Calculated properties

Fe₂PtPd (P4/mmm), -3% biaxial strain in the (100) plane by PBEsol => c-axis length 3.583 angstrom, ρ_calc 13.26 g/cm^3, average nearest-neighbor distance ⟨d_NN⟩ 2.568 angstrom, minimum first-shell coordination distance d_min of Pt 2.568 angstrom, longest Pt–neighbour distance in the first coordination sphere 2.689 angstrom, lattice strain perpendicular to the (100) planes 3.472 %
ordered Ga₀.₅Al₀.₅N (Cm) by PBEsol => unit-cell parameter a 11.55 angstrom, unit cell dimension b 3.147 angstrom, c-axis length 7.456 angstrom, ρ_calc 4.745 g/cm^3, average nearest-neighbor distance ⟨d_NN⟩ 1.908 angstrom, cell angle beta (conventional cell) 105.0 °
VNbC₂ (P6̄m2), at 5 GPa by PBE => density of states N(E) averaged over approximately E_F ± 0.2 eV 0.765 states/eV per atom, mean magnitude of the group velocity on the Fermi surface 2.923 10⁵ m/s, spin polarization near E_F 3.64 %, largest atomic spin magnetic moment 0.487 μ_B
K₂SnBr₆ (P2₁/c), -1.5% biaxial strain in the (001) plane, other dimensions held by r2SCAN+rVV10 => electron effective mass m* 0.60 mₑ
Ni2InBi (P4mm), at 8 GPa by r2SCAN => volume 16.5 Å³ per atom
zinc-blende AlN by PBE => unit-cell parameter a 4.406 angstrom, ρ_calc 3.182 g/cm^3, average nearest-neighbor distance ⟨d_NN⟩ 1.908 angstrom, minimum first-shell coordination distance d_min of N 1.908 angstrom, longest N–neighbour distance in the first coordination sphere 1.908 angstrom [measured: a = 4.38 Å (zincblende); AlN (wurtzite, P63mc): density = 3.26 g/cm³ (300 K)]
PtSb₂ (P3̄m1) by LDA (remark: without LO-TO splitting) => top zone-centre optical mode 156 1/cm [measured: PtSb2 (Pa-3): highest zone-centre phonon = 202 cm⁻¹ (single crystal, 295 K, far-infrared reflectivity)]
LiPt₂S₃ (R3̄m) by PET-OMAD-S (machine-learned potential) (remark: without LO-TO splitting) => top zone-centre optical mode 349 1/cm
MgZnO2 (Pm) by PBE+D3 => volume 12.2 Å³ per atom
δ′-NbN (P6₃/mmc) by CHGNet 0.3.0 (machine-learned potential) => volume 10.9 Å³ per atom [measured: volume = 10.55 Å³/atom (diffraction)]
Mg₂CdZn₃O₆ (Cm) by r2SCAN => calculated E_gap 1.68 eV
Ba₂ZrTiO₆ (P4/mmm), +1.6% uniaxial strain along [110], other dimensions held by r2SCAN => elastic strain energy 3.036 meV atom⁻¹, longitudinal stress in uniaxial tension (+) or compression (−) 4.762 GPa
fcc Ti by PBE => volume 17.3 Å³ per atom [measured: Ti (P63/mmc): volume = 17.64 Å³/atom (diffraction)]
Ca2ScNbO6 (P4/mmm) by PBEsol => heat of formation -3.06 eV per atom
cubic KTaO₃ by PBEsol => volume 12.7 Å³ per atom [measured: volume = 12.69 Å³/atom (298 K, diffraction)]
TiZrGe (Cmcm) by r2SCAN => v_t (polycrystal) 3.286 km s⁻¹, θ_D from the mean sound velocity 412.5 K
HfSi₅C₆ (P3m1) by PBEsol (remark: without LO-TO splitting) => top zone-centre optical mode 921 1/cm
hcp Tc, at 5 GPa by PBEsol => volume 13.8 Å³ per atom [measured: Tc (P63/mmc) at ambient pressure: volume = 14.30 Å³/atom (diffraction)]
PdHg (P4/mmm), on the lattice of PdZn by PBEsol => density of states N(E) averaged over approximately E_F ± 0.2 eV 0.295 states/eV per atom, mean magnitude of the group velocity on the Fermi surface 9.185 10⁵ m/s, direction-averaged ω_p 8.024 eV, in-plane Drude plasma frequency 7.380 eV, ħω_p,c 9.177 eV, orientation-averaged ρλ product 9.177 10⁻¹⁶ Ω m²
TiCrCl₆, nanosheet by HSE06 => ionization energy 6.66 eV
MgCdZnO₃ (Imm2), -1.5% uniaxial strain along [100] by PBE => longest O–neighbour distance in the first coordination sphere 2.218 angstrom, mean strain normal to the load axis 0.513 %
ZrPtGe₂ (Pmn2₁), +3.6% biaxial strain in the (010) plane by PBEsol => longest Zr–neighbour distance in the first coordination sphere 3.100 angstrom, lattice strain perpendicular to the (010) planes -4.232 %
β-SnS (Cmcm) by r2SCAN+rVV10 => electron effective mass m* 0.20 mₑ [measured: SnS (orthorhombic, Pnma): electron mass = 0.45 m_e (density-of-states)]
ordered Zr₀.₇₅Hf₀.₂₅O₂ (P4̄m2) by SevenNet-l3i5 (machine-learned potential) => volume 11.6 Å³ per atom